Computed values

Compound & Symmetry & Theory & Plasma frequency [eV] & Rms Fermi velocity [×10⁵ m/s] & Resistivity times mean free path [×10⁻¹⁶ Ω m²] & Lowest plasma frequency [eV] & Highest plasma frequency [eV] & Resistivity times mean free path along best axis [×10⁻¹⁶ Ω m²] & experiment \\
\hline
hexagonal close-packed Pd & - & r²SCAN & 6.60 & 4.25 & 6.07 & 6.53 & 6.73 & 5.96 & Pd (Fm-3m): plasma energy 5.46 eV (Drude fit by eye to infrared optical constants) \\
AuSnTe$_4$ & P2/m, no. 10 & r2SCAN+rVV10 & 3.22 & 5.89 & 29.6 & 1.88 & 3.92 & 19.9 & - \\
HfNiAuAl & P$\bar{3}$m1, no. 164 & r²SCAN & 3.47 & 4.17 & 18.6 & 2.31 & 3.92 & 15.5 & - \\
Zr$_2$Ta$_3$Ge$_4$ & P2$_1$/c, no. 14 & r²SCAN & 3.36 & 4.78 & 22.2 & 3.10 & 3.59 & 19.9 & - \\
LaAsTe & P4/nmm, no. 129 & r2SCAN+rVV10 & 4.68 & 9.04 & 22.4 & 2.20 & 5.51 & 17.3 & - \\
MgPd$_6$In$_5$ & Cmmm, no. 65 & r²SCAN & 7.06 & 10.2 & 10.3 & 6.98 & 7.15 & 9.99 & - \\
Al$_8$BC$_5$ & R$\bar{3}$m, no. 166 & r²SCAN & 2.52 & 3.38 & 34.7 & 0.65 & 3.05 & 24.5 & - \\
Mg$_3$HfNi$_8$ & R3m, no. 160 & r²SCAN & 3.88 & 3.20 & 10.8 & 3.82 & 3.91 & 10.7 & - \\